Formula; Symmetry; Case; experiment; Theory; Result
ordered Sr0.5Ca0.5F2; Cmc21, no. 36; -; -; HSE06; calculated band-gap energy 8.12 eV
Cs3CoF5; I4/mcm, no. 140; -; -; HSE06; formation energy -2.69 eV per atom
GdNi2B2; C2/c, no. 15; (110) slab; -; r²SCAN; vacuum work function 2.61 eV
Ca2PdSi; Amm2, no. 38; -; -; r²SCAN; "mass density 3.60 g/cc; E_compound − E_competing phases 67 meV/atom; E_coh per atom 3.89 eV per atom; total DOS at the Fermi energy 0.54 per eV per atom"
MoFeP; Pnma, no. 62; -; -; r²SCAN; volume per atom 11.9 Å³ per atom
ZnCN2; I-42d; -; band gap 4.32 eV (indirect gap); HSE06; calculated band-gap energy 4.90 eV
ZrB; R-3m, no. 166; -; -; PBEsol; volume per atom 13.6 Å³ per atom
bridgmanite (MgSiO3); -; (111) slab; -; r2SCAN+U; surface energy σ 1.15 J m-2